{"formula": "Ba3Ir2O9", "sg": "R3m", "xc": "DFT-HSE06", "theoretical band gap [eV]": 2.19}
{"formula": "UMo6S8", "sg": "R-3", "xc": "DFT-HSE06", "theoretical band gap [eV]": 1.00}
{"formula": "rhombohedral MgNi3O7", "sg": "R-3c", "xc": "DFT-HSE06", "theoretical band gap [eV]": 2.69}
{"formula": "cubic In4Bi3Sb", "sg": "Fm-3m", "xc": "r2SCAN+rVV10", "theoretical band gap [eV]": 0.00}
{"formula": "trigonal Al6Si6B7N7Se6", "sg": "P3", "xc": "DFT-HSE06", "theoretical band gap [eV]": 2.17}
{"formula": "monoclinic RbYHf2O6", "sg": "C2/m", "xc": "r2SCAN0", "theoretical band gap [eV]": 6.89}
{"formula": "tetragonal Al2GeTe", "sg": "I-42d", "xc": "DFT-HSE06", "theoretical band gap [eV]": 1.62}
{"formula": "cubic Ga4Si3P3N13", "sg": "P-43n", "xc": "DFT-HSE06", "theoretical band gap [eV]": 4.35}
{"formula": "PbSnO4", "sg": "P21212", "xc": "DFT-HSE06", "theoretical band gap [eV]": 1.55}
{"formula": "tetragonal Al2SnSe", "sg": "I-42d", "xc": "DFT-r2SCAN", "theoretical band gap [eV]": 1.36}
{"formula": "monoclinic BaCaMgWN4", "sg": "P21/c", "xc": "DD-r2SCANH with spin-orbit coupling", "theoretical band gap [eV]": 3.63}
{"formula": "hexagonal GaTe", "sg": "P63/mmc", "xc": "DFT-HSE06", "theoretical band gap [eV]": 0.89, "observed": "GaTe (P63/mmc): smallest direct gap 1.45 eV (film, optical transmission)"}
{"formula": "orthorhombic MgHfSb2O8", "sg": "Cmmm", "xc": "DFT-r2SCAN", "theoretical band gap [eV]": 2.47}
{"formula": "tetragonal Cu4TiS4", "sg": "I-42m", "xc": "DFT-HSE06", "theoretical band gap [eV]": 2.48}
{"formula": "hexagonal Li2CuAs", "sg": "P63/mmc", "xc": "DFT-HSE06", "theoretical band gap [eV]": 0.00}
{"formula": "CuPt-ordered InGaP2", "sg": "R3m", "xc": "DFT-HSE06", "theoretical band gap [eV]": 1.48, "observed": "band gap 1.85 eV (CuPt-ordered, 298 K, ordered alloy, smallest gap observed)"}